LaPd3 in P63/mmc was studied in r2SCAN meta-GGA, where its lowest optical phonon at the zone centre (negative if imaginary) equals 53.24 cm⁻¹. Within DFT (PBEsol), Cs₂SiH₆ in Fm3̄m is found to have a static dielectric constant of 6.3. Na₂TiWN₄ in I4̄ was studied in r²SCAN+SOC (remark: doubtful), where its mean electron effective mass equals 0.87 electron masses. Within DFT (PBEsol), 33R-SiC (pressure: 4 GPa) is found to have a volume of 10.2 Å³ per atom. Measurements on SiC (P3m1) at ambient pressure find a volume of 10.34 Å³/atom (diffraction). Cu₃SeF₈ in C222 was studied in r2SCAN meta-GGA, where its computed band gap equals 0.00 eV. Ag₂MgGeS₂Se₂ in Fmm2 was studied in DFT (PBEsol) (remark: doubtful), where its hole mass (harmonic mean over directions) equals 0.201 m_e. NbRh₄Al in F4̄3m was studied in DFT (PBEsol), where its bulk modulus equals 236 GPa. Within PET-OMAD-S (machine-learned potential), Ag₇Cu in Pmmm is found to have a bulk modulus of 118 GPa. Within r2SCAN meta-GGA, Al₂GaN₂As in I4mm (remark: doubtful: the result may have an error that comes from the set-up or the analysis) is found to have a reflectance at 589 nm of 14.24 %, a refractive index at 589 nm of 1.716 and an extinction coefficient at 589 nm of 0.792. Within r2SCAN meta-GGA, Cd4HgS3Te2 in Cm (remark: doubtful) is found to have a hole mass (harmonic mean over directions) of 0.207 m_e. Within HLE16, fcc Ar is found to have a median energy of the optical transitions of 17.72 eV. Within DD-PBE0, YAu3O6 in C2/m is found to have a computed band gap of 2.25 eV.